DFT-PBEsol predicts that trigonal Cd<sub>6</sub>S<sub>5</sub>Te (P3m1, trigonal) has a unit-cell parameter a of 4.199 angstrom, a cell parameter along the c axis of 20.62 angstrom, a theoretical density of 5.076 g/cc and a nearest-neighbor distance averaged over all atoms of 2.548 angstrom.
DFT-r2SCAN gives hexagonal ZrN (P6<sub>3</sub>/mmc, hexagonal) (-0.5% biaxial strain in the (11-20) plane) a unit-cell parameter a of 3.177 angstrom, a cell parameter along the c axis of 5.461 angstrom, a theoretical density of 7.293 g/cc, a nearest-neighbor distance averaged over all atoms of 2.283 angstrom, a distance from zirconium to the closest atom in its first coordination shell of 2.283 angstrom and a maximum first-shell Zr–neighbour separation r<sub>max</sub> of 2.293 angstrom. Experimentally, unstrained ZrN (Fm-3m) has a density of 7.1 g/cm³ (listed as bulk density).
DFT-PBEsol gives W2MoGe3Si3 (Cm) a unit-cell parameter a of 8.000 angstrom, a b lattice parameter of 4.602 angstrom, a cell parameter along the c axis of 7.983 angstrom, a theoretical density of 9.995 g/cc, a nearest-neighbor distance averaged over all atoms of 2.614 angstrom and a lattice parameter β (conventional cell) of 120.0 °.
DFT-r2SCAN gives GaAl3N4 (Pm) (Pm order with 38% unlike pairs) a unit-cell parameter a of 5.410 angstrom, a b lattice parameter of 3.125 angstrom, a cell parameter along the c axis of 10.07 angstrom, a theoretical density of 4.030 g/cc, a nearest-neighbor distance averaged over all atoms of 1.893 angstrom and a lattice parameter β (conventional cell) of 90.00 °.
rVV10 gives trigonal Ge<sub>2</sub>Y<sub>2</sub>Te<sub>5</sub> (P-3m1, trigonal) (-1.5% biaxial strain in the (0001) plane) a unit-cell parameter a of 4.299 angstrom, a cell parameter along the c axis of 17.76 angstrom, a theoretical density of 5.614 g/cc, a nearest-neighbor distance averaged over all atoms of 3.016 angstrom, a distance from yttrium to the closest atom in its first coordination shell of 2.984 angstrom and a maximum first-shell Y–neighbour separation r<sub>max</sub> of 3.237 angstrom.
DFT-PBEsol gives spinel Ni<sub>3</sub>O<sub>4</sub> a unit-cell parameter a of 8.012 angstrom, a theoretical density of 6.201 g/cc and a nearest-neighbor distance averaged over all atoms of 1.891 angstrom.
DFT-PBE predicts that double perovskite MgLa<sub>2</sub>TiO<sub>6</sub> has a unit-cell parameter a of 5.586 angstrom, a b lattice parameter of 5.659 angstrom, a cell parameter along the c axis of 9.688 angstrom, a theoretical density of 5.913 g/cc, a nearest-neighbor distance averaged over all atoms of 2.077 angstrom and a lattice parameter β (conventional cell) of 125.1 °. Experiment gives it a = 5.564 Å (powder XRD, on the paper's own axes).
DFT-r2SCAN predicts that monoclinic Ag<sub>3</sub>CuNi<sub>2</sub>Sn<sub>2</sub> (Pm, monoclinic) (+1% uniaxial strain along [001]) has a unit-cell parameter a of 5.119 angstrom, a b lattice parameter of 4.436 angstrom, a cell parameter along the c axis of 5.628 angstrom, a theoretical density of 9.644 g/cc, a nearest-neighbor distance averaged over all atoms of 2.673 angstrom and a distance from copper to the closest atom in its first coordination shell of 2.668 angstrom.
DFT-PBE gives orthorhombic InAuO (Cmme, orthorhombic) a unit-cell parameter a of 6.407 angstrom, a b lattice parameter of 8.479 angstrom, a cell parameter along the c axis of 4.764 angstrom, a theoretical density of 8.412 g/cc and a nearest-neighbor distance averaged over all atoms of 2.157 angstrom.
PBE+U gives triclinic Li<sub>3</sub>Mn<sub>2</sub>Ni<sub>2</sub>O<sub>8</sub> (P-1, triclinic) a unit-cell parameter a of 5.739 angstrom, a b lattice parameter of 5.855 angstrom and a cell parameter along the c axis of 5.861 angstrom.
DFT-r2SCAN predicts that AlB2N3 (Cmc21) has a unit-cell parameter a of 2.723 angstrom, a b lattice parameter of 14.61 angstrom, a cell parameter along the c axis of 4.362 angstrom, a theoretical density of 3.468 g/cc, a nearest-neighbor distance averaged over all atoms of 1.609 angstrom and a distance from boron to the closest atom in its first coordination shell of 1.559 angstrom.
DFT-PBE predicts that PtNiGeSi (Pm) (-0.75% uniaxial strain along [010]) has a unit-cell parameter a of 4.996 angstrom, a b lattice parameter of 3.376 angstrom, a cell parameter along the c axis of 6.749 angstrom, a theoretical density of 10.34 g/cc, a nearest-neighbor distance averaged over all atoms of 2.422 angstrom and a distance from platinum to the closest atom in its first coordination shell of 2.460 angstrom.